tetragonal CuCd₂GaTe₄ in I-42m, no. 121 was studied in a search for surface states (r2SCAN) (remark: may differ on a face or cut of like energy), where its calculated extension of empty surface states into the gap from the conduction band edge equals 0.00 eV, its calculated extent of occupied surface states into the band gap equals 0.00 eV and its calculated part of the energy gap E_g taken up by surface states equals 0.00 eV.
Within r2SCAN, monoclinic Sc₂Ta₃Ge₄ in P2₁/c, no. 14 is found to have an average energy of a set of vacancies of 2.26 eV.
Within HSEsol, Ge38Sb7AsI8 in R3 is found to have a calculated band gap E_g of 1.75 eV.
Within r2SCAN, wolframite-type ScTaO₄ is found to have a degree of elongation of the equilibrium particle shape of 1.26, a flatness of the Wulff construction of 1.14, an area fraction of the dominant facet family in the Wulff shape of 31 %, an average surface energy γ_avg of the Wulff particle of 1.262 J/m^2, a formation energy of a 5-nanometer particle of -3.370 eV atom⁻¹ and an equilibrium morphology sphericity of 0.93.
rhombohedral Sc₅Zr₃N₈ in R-3m, no. 166 was studied in r2SCAN+rVV10, where its magnetic moment equals 0.00 μ_B/atom.
Within B3LYP, monoclinic Zn₁₆O₁₅N in Cm, no. 8 is found to have an atomic volume of 12.3 Å³ per atom.
orthorhombic CaMgPt₂P₂(102) in Pmc2₁, no. 26 (slab: large) was studied in RPBE, where its adsorption energy of atomic sulfur at the GGA-RPBE level equals -1.148 eV.
Within r2SCAN+rVV10, Nb3AsTe3 in P63/m is found to have a mass density of 7.27 g/cm^3, a decomposition energy (negative if stable) of -11 meV/atom, an atomisation energy per atom of 5.05 eV atom⁻¹ and a density of states at the Fermi level of 0.33 per eV per atom.
Within r2SCAN, PrRh2Pb in Fm-3m is found to have a shear modulus μ of 22 GPa and a Young's modulus (Y) of 62 GPa.
Within r2SCAN+U, at the ground state's structure, monoclinic Li₃GdI₃Br₃ in Cm, no. 8 is found to have an estimated energy of the trivalent cerium 5d state below the bottom of the conduction band of 0.55 eV.
Within r2SCAN+rVV10, rhombohedral HfTiC₂(10-14) in R-3m, no. 166 is found to have a work function of 4.42 eV.
WTe8Se7O32 in P1 was studied in r2SCAN, where its atomic volume equals 16.1 Å³ per atom.
Within r2SCAN+rVV10, CsCl-type ScSb(210) is found to have a surface energy σ of 0.44 J/m^2.
tetragonal Ca₂HgZnTe₄ in I-42m, no. 121 was studied in DD-r2SCANH with spin-orbit coupling, where its offset of the lowest direct gap above the band gap computed with DD-r²SCANH equals 0.06 eV.
BaGe4O9 in P321 was studied in r2SCAN, where its lightest principal electron mass equals 0.38 m_e, its maximum directional electron effective mass equals 0.40 m_e, its interband spacing to the next-higher band at the electron band edge equals 1.83 eV, its smallest vertical gap to the next band up among states near the conduction band edge equals 1.57 eV, its energy separation between the CBM and the opposite-spin conduction band edge equals 0.00 eV and its effective hole mass m_h* along the direction of smallest mass equals 1.72 m_e.
tetragonal NiZnGa₄(100) in I4/mcm, no. 140 (no spin) was studied in RPBE, where its work function equals 4.06 eV.
Within r2SCAN, monoclinic Zn₂TeO₅ in C2/c, no. 15 is found to have a magnetic moment of 0.00 μ_B/atom.
Within r2SCAN, NbPd2Pt in Pmmn is found to have an atomic volume of 15.4 Å³ per atom.
Pb16Zn4Ti3SnNb8O48 in Cm was studied in HSE06, where its calculated band gap E_g equals 2.90 eV.
Ni3(AsO4)2 in Cmce was studied in r2SCAN+U+rVV10, where its atomic volume equals 10.4 Å³ per atom. In the lab, Ni3(AsO4)2 (Cmce) shows a volume of 10.51 Å³/atom (diffraction).
Within the study of doping limits (r2SCAN+rVV10, against HSE06's band edges), tetragonal Hg₃ZnTe₄ in I-42m, no. 121 is found to have a CBM energy minus n-type Fermi-level pinning energy of -0.31 eV and a p-type pinning energy relative to the VBM of -0.42 eV.
Within r2SCAN, monoclinic Zr₃Sn₂S₈ in C2/m, no. 12 is found to have an atomic volume of 24.9 Å³ per atom.
Within DD-r2SCANH with spin-orbit coupling, triclinic BaGa₂GeSe₆ in P1, no. 1 is found to have a calculated band gap E_g of 3.02 eV. When BaGa2GeSe6 (R3) is measured, the band gap is 2.81 eV.
monoclinic La₁₅Mo₈SbO₄₈ in Cm, no. 8 was studied in HSE06, where its magnetic moment equals 0.00 μ_B/atom.
Within r2SCAN, orthorhombic TcFe₄(015) in Fmmm, no. 69 is found to have a work function of 3.95 eV.
Within r2SCAN+U, monoclinic Bi₁₆Ni₇VO₄₈ in C2/m, no. 12 is found to have an atomic volume of 12.7 Å³ per atom.
Within r2SCAN+rVV10, tetragonal Sr₂OS in P4/nmm, no. 129 is found to have an atomic volume of 23.4 Å³ per atom.
CrB-type NiB was studied in r2SCAN, where its B_0 equals 278 GPa.
orthorhombic La₃CoGe₃ in Imm2, no. 44 was studied in r2SCAN, where its largest atomic magnetic moment equals 1.34 Bohr magnetons, its saturation magnetic polarisation J_s equals 0.02 T, its magnitude of the spin polarization at the Fermi level equals 48 % and its energetic preference for ferromagnetism over the lowest-lying alternative ordering equals 17 meV per magnetic atom.
Within r2SCAN, a neutral Ca vacancy in monoclinic CaMg₁₁Pd in C2/m, no. 12 (Ca-rich) is found to have an energy of formation of 2.32 eV.
Within r2SCAN+rVV10, stannite Cu₂BeSnSe₄ in I-42m, no. 121 is found to have a mass density of 5.58 g/cm^3, an atomisation energy per atom of 3.77 eV atom⁻¹ and a density of states at the Fermi level of 0.019 per eV per atom.
orthorhombic CaMnSnO₄ in Pmc2₁, no. 26 was studied in r2SCAN+U, where its B_0 equals 146 GPa.